orthorhombic Re3C [#63] by SevenNet-l3i5 (machine-learned potential) -> volume 12.7 Å³/atom
TlAlPAs [Pmm2] by HSE06@PBE -> calculated smallest direct gap 0.751 eV
MgP2TiS6, sheet by GGA-PBEsol (remark: not the ground state) -> net magnetic moment 0.17 μB/atom
tetragonal HfZrPb2O6 [#123] by SevenNet-l3i5 (machine-learned potential) -> formation energy -2.46 eV/atom
L21 SnFeRu2 by GGA-PBEsol -> elastic constant C12 176.9 GPa, elastic constant C44 116.3 GPa, largest spin moment on one atom 3.066 μB, Poisson's ratio (Hill average) 0.314, longitudinal speed of sound in a polycrystal 5.717 km/s, transverse speed of sound in a polycrystal 2.979 km/s; vs lab value: ordered moment = 3.16 μB (for Fe, at 15 K, by neutron diffraction, on a powder)
trigonal HgCd2S3 [#156] by PBEsol0 -> calculated band gap 1.88 eV
rock-salt NbC [Fm-3m] by GGA-PBEsol -> density of states within about 0.2 eV of the Fermi level 0.359 states/eV per atom, mean Fermi velocity 8.205 10⁵ m/s
tetragonal chromium disilicide (CrSi2) [#139] by r2SCAN+rVV10 -> shear modulus (Hill average) 193.2 GPa, Young's modulus (Hill average) 448.5 GPa, energy relative to the P6422 structure -20.24 meV/atom, Poisson's ratio (Hill average) 0.161, longitudinal speed of sound in a polycrystal 9.611 km/s, transverse speed of sound in a polycrystal 6.112 km/s; vs lab value: CrSi2 (P6222): shear modulus = 147 GPa, Young's modulus = 354.6 GPa, Poisson's ratio = 0.18
tetragonal Ti2LaKO6 [#123] by GGA-PBEsol -> formation energy -3.14 eV/atom
In4SbP3 [P-43m] by DFT-LDA -> lowest optical phonon at the zone centre (negative if imaginary) 53.13 cm⁻¹
wurtzite CdS [P63mc] by GGA-PBEsol (remark: without LO-TO splitting) -> highest zone-center phonon frequency 296 cm-1; vs lab value: CdS (F-43m): highest zone-centre phonon = 246 cm⁻¹ (film, 4.1 nm, 100 K, in situ resonant Raman)
monoclinic Mo3W4 [#12] by EAM (force field) -> bulk modulus 292 GPa
InGaS2, sheet by GGA-PBE -> calculated band gap 1.79 eV
orthorhombic Ge2N2O [#36], -1.5% axial strain along [001] at fixed cross-section by r2SCAN meta-GGA -> mean distance to the nearest neighbour 1.783 Å, shortest distance from N to its first shell of neighbours 1.816 Å, longest distance from N to its first shell of neighbours 1.831 Å
Hf4S5Te3 [Cm] by PET-OMat-S (machine-learned potential) -> lowest optical phonon at the zone centre (negative if imaginary) 47.69 cm⁻¹
MgCd2ZnS4 [P3m1], -0.8% uniaxial strain along [11-20] by DFT-LDA -> hole mass (harmonic mean over directions) 0.447 m_e
hexagonal V3Al3N8 [#174] by DFT-LDA -> formation energy -1.15 eV/atom
InGaSeTe [Pbcm] by PET-MAD-S 1.6 (machine-learned potential) -> volume 28.7 Å³/atom
tetragonal Hf2SeSF4 [#123], shear strain of +5.4% between the [001] and [110] directions by GGA-PBE -> mean distance to the nearest neighbour 2.178 Å, shortest distance from S to its first shell of neighbours 2.419 Å, longest distance from S to its first shell of neighbours 2.425 Å
Hf6CN5 [P-3m1], +0.5% uniaxial strain along [1-100] by r2SCAN meta-GGA -> density of states within about 0.4 eV of the Fermi level 0.264 states/eV per atom, energy relative to the unstrained cell 0.319 meV/atom, uniaxial stress, positive in tension 1.960 GPa
Lu2MgS4 thiospinel, (001) plane strained biaxially by +1.2% by GGA-PBEsol -> volume 23.0 Å³/atom; vs lab value: unstrained Lu2MgS4 (Fd-3m): volume = 23.44 Å³/atom (diffraction)
cubic perovskite rubidium zinc fluoride [#221], (111) plane strained biaxially by +1% by GW (G0W0@PBE) -> calculated smallest direct gap 7.775 eV
Ag [Fm-3m] by SevenNet-0 (machine-learned potential) -> volume 18.1 Å³/atom; vs lab value: volume = 16.87 Å³/atom (diffraction)
InAl11 [Amm2] by GGA-PBEsol -> density of states within about 0.4 eV of the Fermi level 0.398 states/eV per atom